SevenNet-0 (machine-learned potential) gives ReB3 (R-3m) (remark: doubtful: it relaxed to a cell whose proportions differ from the given one's by over 8%) a formation energy of -0.19 eV per atom.

r2SCAN+SOC gives trigonal Lu₃N₂ (lutetium nitride) (P3̄m1) a formation energy of -1.62 eV per atom.

r²SCAN gives orthorhombic Bi₄TeSO₁₂ (C222) a maximum phonon frequency at Γ (simulation cell) of 1050 1/cm.

GGA-PBEsol predicts that CaSn2 (P-3m1) has a compression modulus of 40 GPa.

GGA-PBEsol gives titanium dioxide(B) (C2/m) a compression modulus of 194 GPa. Experiment gives TiO2 (P42/mnm) a bulk modulus of 213 GPa (Hill average of measured elastic constants).

DFT-LDA predicts that monoclinic ScBiO₃ (scandium bismuth oxide) (Cc) has a calculated Eg of 2.60 eV.

PBEsol+DMFT gives hexagonal V₄SiC₂P (P6̄m2) a calculated Eg of 0.00 eV.

Hartree-Fock gives ReO3-type CaHfF₆ a calculated Eg of 18.50 eV.

SevenNet-0 (machine-learned potential) gives TiNiSi4 (P4/mmm) a formation energy of -0.39 eV per atom.

optB88-vdW predicts that cubic Pt₇Ni intermetallic (Fm3̄m) (biaxially strained by +2% in the (001) plane) has a calculated Eg of 0.00 eV.

HSE predicts that tetragonal LiBa₄CuC₂O₁₀ (I4̄2m) (under uniaxial strain of +1.5% in the [100] direction) has a unit-cell parameter c of 15.19 Å, a density of 5.213 g/cm³, an average nearest-neighbour interatomic distance of 1.803 Å, a shortest bond length from O to its first coordination sphere of 1.277 Å, a d_max from O to its first coordination shell of 1.845 Å and a mean ε_trans of -0.344 %.

r2SCAN+D3(BJ) predicts that hexagonal KHIBr (P6₃mc) has a hole eff. mass (directional harmonic avg.) of 2.127 m0, a maximum phonon frequency at Γ (simulation cell) of 1436 1/cm and a mixing enthalpy with respect to P63/mmc KHBr₂ and P63/mmc KHI₂ of 2.064 meV/atom.

rVV10 predicts that Sc2CF2 (P-3m1) has a compression modulus of 81 GPa.

MACE-MPA-0 (machine-learned potential) gives orthorhombic AgTlSTe (I2₁2₁2₁) an atomic volume of 30.9 Å3/atom.

HSE predicts that tetragonal ZnIn₂SnSb₄ (zinc indium tin antimonide) (I4̄2m) has a calculated direct band gap of 0.335 eV.

DFT-LDA gives trigonal Ti₃PtSe₈ (titanium platinum selenide) (P3̄m1) (remark: doubtful: it includes the strain energy of another functional's geometry) a formation energy of -0.93 eV per atom.

PET-OMAD-S (machine-learned potential) gives monoclinic indium(III) oxide (In₂O₃) (C2/m) (under uniaxial strain of +3% in the [100] direction) an atomic volume of 12.4 Å3/atom. Experiment gives unstrained In2O3 (R-3c) a volume of 12.61 Å³/atom (diffraction).

PET-OMat-S (machine-learned potential) gives Nb5Ge (Cmmm) an isotropic shear modulus μ (Hill approximation) of 52.23 GPa, a Hill-averaged Young's modulus of 141.9 GPa, a Poisson's ratio from the Hill-averaged bulk and shear moduli of 0.359, a longitudinal wave velocity of the polycrystalline aggregate of 5.324 km s⁻¹, a polycrystalline transverse sound velocity of 2.499 km s⁻¹ and a Debye temperature (elastic) of 320.9 K.

HSE gives rhombohedral K₂Na₂HgAs₂ (potassium sodium mercury arsenide) (R3̄m) a lowest optical phonon frequency at Γ (imaginary shown as negative) of 34.29 1/cm.

LC-ωPBE gives tetragonal ordered Cd₀.₈Zn₀.₂Se (I4̄m2) an atomic volume of 26.4 Å3/atom.

r²SCAN gives MgPb2SnTe4 (C2/m) a lowest optical phonon frequency at Γ (imaginary shown as negative) of 37.59 1/cm.

GGA-PBEsol gives tetragonal bismuth(III) oxide (Bi₂O₃) (P4̄2₁c) an εs of 35.7. When Bi2O3 (P21/c) is measured, the static permittivity is 18.2 (298 K, at 2 MHz).

r2SCAN+SOC gives orthorhombic Zr₂AuB₂ (zirconium gold boride) (Cmmm) (lattice fixed to that of Ti₂AuB₂) an electronic DOS in a window of about ±0.2 eV centered on the Fermi energy of 0.319 states/eV per atom.

SOGGA11 predicts that monoclinic Ga₃AlNSbAs₂ (Pm) has an atomic volume of 20.5 Å3/atom.

GGA-PBEsol gives tetragonal Ti₄Mn intermetallic (I4/m) an atomic volume of 15.1 Å3/atom.

HSE predicts that orthorhombic Ga₄PAsSb₂ (Pmm2) has a calculated direct band gap of 1.012 eV.

MS2 gives cubic CaAg₅ intermetallic (F4̄3m) an electronic DOS in a window of about ±0.2 eV centered on the Fermi energy of 0.416 states/eV per atom.

r²SCAN gives tetragonal SrZn₂GaSi (strontium zinc gallium silicide) (I4mm) (remark: without LO-TO splitting) a highest optical phonon frequency at Γ of 313 1/cm.

r²SCAN gives orthorhombic ZrCuGaAl intermetallic (Pmmm) an electronic DOS in a window of about ±0.2 eV centered on the Fermi energy of 0.345 states/eV per atom, an average Fermi velocity of 6.076 10⁵ m/s, a Drude plasma energy ħω_p averaged over directions of 4.956 eV and an orientationally averaged ρλ figure of merit of 14.67 10⁻¹⁶ Ω m².

r²SCAN gives monoclinic Ga₂SeTe₂ (Cm) an a of 7.270 Å, a b-axis length of 12.22 Å, a unit-cell parameter c of 4.146 Å, a density of 5.199 g/cm³, an average nearest-neighbour interatomic distance of 2.473 Å and a mean bond length at the Te site for 3-fold coordination of 2.664 Å.

r²SCAN predicts that trigonal NaLiZnS₂ (sodium lithium zinc sulfide) (P3m1) has an atomic volume of 18.2 Å3/atom.

DFT-LDA predicts that orthorhombic ordered Hf₀.₅Ti₀.₅C (Pmmn) (remark: doubtful: it includes the strain energy of another functional's geometry) has a formation energy of -0.97 eV per atom.